## TiWTe8 (P422), (100) surface, 12.9 Å film
PBEsol results
surface energy σ: 0.2 J/m2

## (001) rock-salt zinc monoxide surface (Fm3̄m, #225), slab thickness = 8.7 Å
PBE results
EA: 4.5 eV
experiment: ZnO (wurtzite, P63mc): electron affinity = 4.57 eV (298 K)

## MgZn₃F₈ (Immm, #71)
PBEsol results
formation energy from the elements: -2.6 eV/atom

## niobium diarsenide (NbAs₂) (C2/m, #12)
PBEsol results
cell length a: 9.329 Å
lattice parameter b: 3.364 Å
lattice constant c: 7.770 Å
volumetric mass density: 7.591 g cm⁻³
average distance from each atom to its closest neighbor: 2.596 Å
cell angle beta (conventional cell): 119.4 deg
experiment: a = 9.356, b = 3.382, c = 7.797 Å (powder XRD, on the paper's own axes), density = 7.41 g/cm³ (monoclinic)

## Li₃AgC₂O₆ (P1, #1)
SevenNet-0 (machine-learned potential) results
Debye characteristic temperature from elastic data: 327.6 K

## umangite (Cu₃Se₂), (100) surface, slab thickness = 9.4 Å
PBEsol results
average distance from each atom to its closest neighbor: 2.343 Å
slab thickness between the outermost nuclei: 9.147 Å
minimum interatomic distance: 2.302 Å

## Ga₃AlN₄ (P4̄3m, #215), neutral Al-on-Ga antisite, cell size N_atoms = 32
PBEsol results
computed widest gap in the density of states around EF: 2.392 eV
computed energy separation between the highest filled and lowest empty states: 2.392 eV
experiment: Al0.25Ga0.75N (alloy): optical gap = 4.2 eV (film, nanostructure, 10 K, approximate absorption edge, waveguide layer in GaN quantum dot heterostructure, photoluminescence excitation)

## TaTi₂Se₆ (C2/m, #12), 2D sheet, 2 layers thick
optB86b-vdW results
N(E) within ~0.2 eV of EF: 0.465 states/eV per atom

## Ag₃Cr₃Se₂STe₃ (Cm, #8)
PBEsol results
remark: doubtful: it includes the strain energy of another functional's geometry
mixing enthalpy with respect to R3m AgCrSeTe and R3m AgCrSTe: -7.510 meV per atom

## Zr₃Si₃N₈ (R3, #146), neutral N vacancy (next to 1 Si), 28-atom cell, chemical potentials of the pure elements
PBEsol results
defect formation energy: 3.2 eV

## Tl₂As₂SnS₆ (P3̄, #147), neutral Tl vacancy, cell size N_atoms = 33
PBE results
average nearest-neighbor outward relaxation at the defect site: -0.092 Å
displacement d_max of the most displaced host atom: 0.379 Å

## Mg₄Se₃Te (Cm, #8)
HSE06 results
computed lowest direct bandgap: 2.911 eV

## (101̄0) MnNbC₂ surface (P6₃/mmc, #194), slab thickness = 9.8 Å
PBEsol results
remark: doubtful
surface energy σ: 2.1 J/m2

## VNbO₄ (P4̄2₁m, #113)
SevenNet-l3i5 (machine-learned potential) results
modulus of rigidity (Hill average): 41.74 GPa
VRH-averaged elastic modulus E: 117.2 GPa
second-order elastic constant C11: 254.8 GPa
second-order elastic constant C12: 183.3 GPa
second-order elastic constant C13: 158.1 GPa
second-order elastic constant C33: 340.9 GPa

## L12 Pd₃Fe, neutral Fe vacancy, cell size N_atoms = 32
PBEsol results
N(E) within ~0.4 eV of EF: 0.940 states/eV per atom
spin polarisation near the Fermi level: -34.63 %
total spin moment ms of the cell: 30.14 μB
max. atomic spin moment ms: 3.309 μB

## HfZrTiSe₆ (P312, #149), 2D sheet, 1-layer
vdW-DF-cx results
EA: 5.3 eV